Computed values

Task: estimate the r²SCAN+D4 result for AlBrS4Sb2 (space group C2/m).
Answer: calculated energy gap 1.61 eV

Task: estimate the r²SCAN+rVV10 result for BaSe5Th2 (space group Pmc21).
Answer: calculated energy gap 1.80 eV

Q: What does HSE06 give for TlSrI3 (space group Cmcm)?
A: The calculated energy gap is 4.13 eV.

Q: What does HSE06 give for S6ScTb3 (space group R3) (remark: 4f levels left out)?
A: The calculated energy gap is 3.10 eV.

Q: What does evGW0 give for Cs3PO4 (space group P21/m)?
A: The calculated energy gap is 6.86 eV.

Q: What does DD-r²SCANH with spin-orbit coupling give for barium hexafluoroplumbate (space group R-3m)?
A: The calculated energy gap is 8.07 eV.

Q: What does HSE06 give for F6InLiTl2 (space group Fm-3m)?
A: The calculated energy gap is 5.07 eV.

Task: estimate the DD-r²SCANH with spin-orbit coupling result for Y3CHSe2 (space group P63/mmc).
Answer: calculated energy gap 0.93 eV

Task: estimate the r2SCAN result for Rb2SbCl6 (space group C2/m).
Answer: calculated energy gap 0.29 eV

Q: What does r2SCAN give for Al7Ca4Sr3 (space group R-3m)?
A: The calculated energy gap is 0.00 eV.

Task: estimate the r2SCAN result for LaMgAuP2 (space group P3m1).
Answer: calculated energy gap 0.61 eV

Task: estimate the PBE result for AlCoNiSi (space group P21).
Answer: calculated energy gap 0.00 eV

Task: estimate the DD-r²SCANH with spin-orbit coupling result for NaO8TlW2 (space group I-4).
Answer: calculated energy gap 3.13 eV

Task: estimate the an optimally tuned hybrid result for CaTiN2 (space group Pmmn).
Answer: calculated energy gap 1.76 eV

Task: estimate the HSE06 result for GaLiO4Si (space group I212121).
Answer: calculated energy gap 5.84 eV

Task: estimate the r²SCAN+rVV10 result for ordered Nd2GeSe0.5S0.5 (space group I-4m2) (remark: 4f levels left out).
Answer: calculated energy gap 0.00 eV

Q: What does HSEsol give for sodium zinc antimonide (space group P63/mmc)?
A: The calculated energy gap is 1.49 eV.

Measurements on Cl2Cs2I2Sn (I4/mmm) find an optical gap of 2.62 eV.
Task: estimate the an optimally tuned hybrid with spin-orbit coupling result for Ruddlesden–Popper Cl2Cs2I2Sn.
Answer: calculated energy gap 2.80 eV

Task: estimate the HSE06 result for Br2Cl4Cs2Sb (space group P4/mmm).
Answer: calculated energy gap 0.00 eV

Task: estimate the r²SCANh result for AlBa2O6Sb (space group Fm-3m).
Answer: calculated energy gap 3.33 eV

Q: What does r²SCAN+rVV10 give for Na2PdP2 (space group P21/c)?
A: The calculated energy gap is 0.12 eV.

Q: What does r2SCAN give for Cr3O6Rb (space group C2/m)?
A: The calculated energy gap is 0.00 eV.

Q: What does r²SCAN+U give for Mn3O6W (space group R3)?
A: The calculated energy gap is 2.18 eV.

Task: estimate the r2SCAN result for PdGa (space group Pm-3m).
Answer: calculated energy gap 0.00 eV

Q: What does HSE06 give for Cl3NaO4Ta2 (space group I4/mmm)?
A: The calculated energy gap is 3.65 eV.

Q: What does r2SCAN give for As2NaNiRb (space group Cmcm)?
A: The calculated energy gap is 0.41 eV.

Q: What does r²SCAN+U give for CrFO4S (space group I-4)?
A: The calculated energy gap is 2.90 eV.

Q: What does HSE06 give for AuO2Rb3 (space group P42/mnm)?
A: The calculated energy gap is 3.39 eV.

Q: What does r²SCAN+rVV10 give for LiNdSe2 (space group R-3m) (remark: 4f levels left out)?
A: The calculated energy gap is 1.64 eV.

Measurements on LaI3 (Cmcm) find a band gap of 3.3 eV.
Q: What does HSE06 give for lanthanum iodide (space group P63/m)?
A: The calculated energy gap is 3.29 eV.

Measurements on BiCuOS (P4/nmm) find a band gap of 1.07 eV (approximate).
Q: What does r²SCAN+rVV10 give for BiCuOS (space group P4/nmm)?
A: The calculated energy gap is 0.80 eV.

Q: What does HSE06 give for Cs2BeS2 (space group Ibam)?
A: The calculated energy gap is 3.86 eV.